- delta′-Ti2N [I41/amd]: GGA-PBEsol volume 12.3 Å³ per atom [experiment: volume = 12.58 Å³/atom (diffraction)]
- RhLaBN [#129]: PET-OMAD-S (machine-learned potential) volume 13.8 Å³ per atom
- anatase-type SnO₂ [#141]: MACE-MPA-0 (machine-learned potential) volume 14.1 Å³ per atom [experiment: SnO2 (P42/mnm): volume = 11.97 Å³/atom (diffraction)]
- Ru₂Mn₂ScLuSi₂Ge₂ [#3], 2/2 SL: GGA-PBEsol net magnetic moment 0.53 μB per atom
- Ni₂SrBaS₆ [#187], 1/1 SL: r²SCAN formation energy -1.08 eV per atom
- Al3Ga3N3P2As [Pm], 1 + 1 superlattice: r²SCAN mean distance from Al to its nearest neighbour 1.921 Å, mean distance from Ga to its nearest neighbour 2.014 Å
- LuAgTe2 [P-3m1]: r²SCAN volume 28.1 Å³ per atom
- FrCsPtH2 [P4/nmm], 4 + 4 superlattice: r²SCAN volume 27.1 Å³ per atom
- α-Ta2C [P-3m1]: MACE-MPA-0 (machine-learned potential) formation energy -0.64 eV per atom [experiment: formation enthalpy = -200.4 kJ/mol (powder, 298 K, torsion-effusion CO equilibrium pressures at 1740-1900 K)]
- Au2Ga [I4/mmm]: PBEsol+D3(BJ) density of states within about 0.4 eV of the Fermi level 0.297 states/eV per atom
- Ni₄BC [#187], 1/1 SL: SevenNet-0 (machine-learned potential) bulk modulus 147 GPa
- Ga₄Co₂Mg₂SrBa [#123], 1/1 SL: HISS calculated band gap 0.00 eV